formula & symmetry & system & functional & remark & electron affinity (EA) [eV] & expt. \\
\hline
rhombohedral C4 Ca1 O12 Zn3(11$\bar{2}$3) & R32 & top layer O, then 2 O, O and Ca, from the bulk band edges & DFT (r2SCAN) & - & 2.1 & - \\
51R-carborundum(01$\bar{1}$2) & - & top layer a half layer of Si$_{2}$C$_{2}$, then Si$_{2}$C$_{2}$ and Si$_{3}$C$_{3}$, from the bulk band edges & DFT (r2SCAN) & - & 3.4 & SiC (4H, P63mc): electron affinity = 3.2 eV \\
monoclinic monostrontium ruthenate(100) & P2$_{1}$/m & top layer O, then Sr, from the bulk band edges & DFT (r2SCAN) & - & 3.3 & - \\
NaHSeO4 & P21/c & (001) surface, ending in Na over O, from the bulk band edges & DFT (r2SCAN) & - & 2.5 & - \\
orthorhombic Ba2 N8 Si5(010) & Pmn2$_{1}$ & top layer Si, then 2 N, from the bulk band edges & hybrid DFT (HSE06) & - & 0.3 & - \\
K4(H6TeO6)(P4O12)·2H2O & C2/c & (11-1) surface, ending in HO (out of KHO) over half a plane of H, O, H (out of HOP), HO (out of HO3), O (out of KH2O), TeO (out of TeO2), KH2 (out of KH2O), HO3, OP (out of HOP) and O, from the bulk band edges & DFT (r2SCAN) & - & 2.5 & - \\
orthorhombic S3 Sn1 Ti1(101) & Pnma & top layer Sn, then S and S, from the bulk band edges & hybrid DFT (HSE06) & - & 4.1 & - \\
monoclinic Ag3 P11(20$\bar{1}$) & Cm & top layer P, then Ag, from the bulk band edges & hybrid DFT (HSE06) & - & 3.8 & - \\
triclinic Al2 Mn1 S1 Se3(001) & P1 & top layer a half layer of Al, then SeS, from the bulk band edges & DFT (r2SCAN) & - & 4.7 & - \\
monoclinic Ba2 Bi1 Nd1 O6(11$\bar{1}$) & C2/m & top layer Ba$_{2}$O, then O, from the bulk band edges & hybrid DFT (HSE06) & 4f levels left out & 1.5 & - \\
Ba3Ti2O7 & Fmm2 & (010) surface, ending in BaO over TiO2, from the bulk band edges & DFT (r2SCAN) & - & 0.6 & - \\
Ag2PdP2O7 & C2/c & (20-1) surface, ending in half a plane of PdO2 over O, from the bulk band edges & DFT (r2SCAN) & - & 5.5 & - \\
CuCrZrS4 & Imma & (011) surface, ending in half a plane of Cr over Cu, from the bulk band edges & hybrid DFT (HSE06) & - & 4.3 & - \\
monoclinic Bi3 P1 S3(10$\bar{1}$) & P2$_{1}$/m & top layer S, then S and Bi, from the bulk band edges & r²SCAN+rVV10 & - & 4.9 & - \\
YIn(BO3)2 & R-3 & (0001) surface, ending in half a plane of In over BO3, from the bulk band edges & hybrid DFT (HSE06) & - & 1.6 & - \\
orthorhombic Mn2 S4 Sn1(110) & Cmmm & top layer a half layer of MnSn, then 2 S, from the bulk band edges & hybrid DFT (HSE06) & - & 4.8 & - \\
rhombohedral nickel(III) fluoride(10$\bar{1}$1) & R$\bar{3}$ & top layer a half layer of Ni, then F, from the bulk band edges & r²SCAN+U & The electron affinity lies outside the usual range, so it may be wrong & 9.3 & - \\
beta-tin(II) selenide(131) & - & top layer Sn, then Se, from the bulk band edges & r²SCAN+rVV10 & - & 4.3 & SnSe (orthorhombic (GeS-type, Pnma)): electron affinity = 4.03 eV ((100) face, photoemission plus optical absorption) \\
orthorhombic Ag1 Ba1 Se3 Y1(001) & Cmcm & top layer a half layer of BaAgSe, then Se, from the bulk band edges & hybrid DFT (HSE06) & - & 2.9 & - \\
pyrite-type magnesium ditelluride(100) & - & top layer Te, then Mg, from the bulk band edges & r²SCAN+rVV10 & - & 4.0 & - \\
monoclinic Ba1 O8 P2 Sn1(001) & C2/m & top layer a half layer of Ba, then O, from the bulk band edges & hybrid DFT (HSE06) & - & -0.7 & - \\
Sr2Fe3O3Se2 & Pbam & (100) surface, ending in O over Fe and SrSe, from the bulk band edges & DFT (r2SCAN) & - & 2.9 & - \\
monoclinic K2 Mn1 P2 S6(001) & P2$_{1}$/c & top layer 2 S, then P, from the bulk band edges & r²SCAN+rVV10 & - & 3.5 & - \\
tetragonal Ba1 F1 Ga1 O4 Sr2(112) & I4/mcm & top layer a half layer of Ba$_{2}$Sr$_{2}$O$_{2}$, then 2 O, from the bulk band edges & DFT (r2SCAN) & - & -1.5 & - \\